Computed values

Calculations on o-Fe7C3 [Pnma] with DFT (r2SCAN) yield an aggregate shear modulus of 89.9 GPa, a polycrystalline elastic modulus E of 240 GPa, a Poisson's ratio (polycrystalline average) of 0.336, an elastic modulus C11 of 363 GPa, an elastic modulus C12 of 173 GPa and an elastic modulus C13 of 174 GPa.
Calculations on C15 ZrV2 [Fd-3m] with r2SCAN+D4 yield a cell volume per atom of 16.9 Å³ per atom. In experiments on ZrV2 (Fd-3m), the volume is 17.23 Å³/atom (diffraction).